When the (1 1 6) facet of AgCaPd2 [I4/mmm, #139] is calculated with r2SCAN, the E_vac − E_F is 3.46 eV. We ran r2SCAN on the (2 1 1) facet of BTa4Zn [P4/nbm, #125] and found that its E_vac − E_F is 4.59 eV. We ran r2SCAN on the (2 1 0) facet of β-Mn-type Al2CMo3 and found that its E_vac − E_F is 4.34 eV. When the (114) surface of ZrAg2Si2 [I4/mmm] is calculated with r2SCAN, the E_vac − E_F is 4.34 eV. When the (001) surface of Mn2Ir [Cmcm] is calculated with r2SCAN, the E_vac − E_F is 4.30 eV. We ran r2SCAN on the (0001) facet of GeSrZn [P6_3/mmc, #194] and found that its E_vac − E_F is 1.67 eV. When the (2 1 0) facet of CaGaZn2 [Pnma, #62] is calculated with r2SCAN, the E_vac − E_F is 3.29 eV. We ran r2SCAN on the (110) surface of half-Heusler LiGaSn [F-43m] and found that its E_vac − E_F is 4.19 eV. When the (10-11) facet of Ir2MoTi3 [P-3m1, #164] is calculated with r2SCAN, the E_vac − E_F is 3.78 eV. We ran r²SCAN+rVV10 on the (1 0 1) facet of Al4Sr [I4/mmm, #139] and found that its E_vac − E_F is 3.01 eV. Experimentally, Al4Sr (body-centred tetragonal, I4/mmm) has a work function of 3.05 eV (film, (001) face, UPS secondary electron cutoff). When the (001) surface of Mo5Ge3 [I4/mcm] is calculated with r2SCAN, the E_vac − E_F is 4.32 eV. When the (1 1 0) facet of Au3Bi4Sm3 [I-43d, #220] is calculated with r²SCAN+rVV10, the E_vac − E_F is 4.25 eV.